We ran r²SCAN on LaRu2SiAs (I4mm, #107) and found that its DOS within ~0.2 eV of EF is 0.422 states/eV per atom, its unscreened plasma energy averaged over polarisation directions is 3.949 eV, its intraband plasma frequency ωp (E ∥ ab) is 3.162 eV, its ħω_p,c is 5.175 eV, its ⟨ρλ⟩ (orientational average) is 16.74 10⁻¹⁶ Ω m² and its ρλ figure of merit for basal-plane transport is 24.65 10⁻¹⁶ Ω m². We ran HSE06 on WMoRu5Ag (Amm2) and found that its DOS within ~0.2 eV of EF is 0.470 states/eV per atom. When CaZnIn (C2/m, #12) is calculated with HSE06, the DOS within ~0.2 eV of EF is 0.319 states/eV per atom. When MoRe8 (I4/mmm, #139) is calculated with vdW-DF-cx, the DOS within ~0.2 eV of EF is 1.044 states/eV per atom. We ran LDA on MnPd2In (Fm-3m) (+1.5% biaxial strain in the (001) plane, other dimensions held) and found that its DOS within ~0.2 eV of EF is 0.510 states/eV per atom, its average band velocity magnitude at EF is 6.308 10⁵ m/s, its spin polarization ratio near the Fermi energy is -25.84 %, its max. atomic spin moment ms is 3.711 Bohr magnetons, its E_strain is 6.772 meV/atom and its average in-plane stress (σxx + σyy)/2 (tensile > 0) is 4.691 GPa. Measurements on unstrained MnPd2In (Fm-3m) find an ordered moment of 4.3 μB (powder, for Mn, neutron diffraction). When D019 WCo3 (P63/mmc) (+1.5% biaxial strain in the (10-10) plane) is calculated with HSE06, the DOS within ~0.2 eV of EF is 0.410 states/eV per atom, the spin polarization ratio near the Fermi energy is 57.54 % and the max. atomic spin moment ms is 1.499 Bohr magnetons. We ran LDA on WRuNi2 (P4/mmm, #123) and found that its DOS within ~0.2 eV of EF is 0.679 states/eV per atom and its average band velocity magnitude at EF is 2.913 10⁵ m/s. We ran mBEEF on Mo3Ir (Pm-3n, #223) (+2% uniaxial strain along [111]) and found that its DOS within ~0.2 eV of EF is 1.038 states/eV per atom, its E_strain is 4.685 meV/atom and its uniaxial stress (tension positive) is 5.124 GPa. When Y2AuZn (P4/mmm) is calculated with r²SCAN, the DOS within ~0.2 eV of EF is 0.598 states/eV per atom and the average band velocity magnitude at EF is 4.391 10⁵ m/s. When KAgAsCl6 (C2, #5) is calculated with PBEsol (remark: doubtful: the average over energy may be far from the value at the Fermi level itself, and can even change the other way), the DOS within ~0.2 eV of EF is 0.577 states/eV per atom. We ran HSE06 on SrBiAs (Cmcm) and found that its DOS within ~0.2 eV of EF is 0.300 states/eV per atom. When Nb2SnSe6 (P-3m1, #164) is calculated with LDA (VWN), the DOS within ~0.2 eV of EF is 0.515 states/eV per atom. We ran HISS on SnPtGe (F-43m, #216) and found that its DOS within ~0.2 eV of EF is 0.281 states/eV per atom and its average band velocity magnitude at EF is 9.946 10⁵ m/s. We ran rSCAN on Ca2ScC3 (Immm, #71) and found that its DOS within ~0.2 eV of EF is 0.317 states/eV per atom. When TiPt4Al (Cmmm, #65) is calculated with optB88-vdW, the DOS within ~0.2 eV of EF is 0.438 states/eV per atom. We ran OFR2 on TiAgAl2 (P4/mmm, #123) and found that its DOS within ~0.2 eV of EF is 0.521 states/eV per atom and its average band velocity magnitude at EF is 3.992 10⁵ m/s.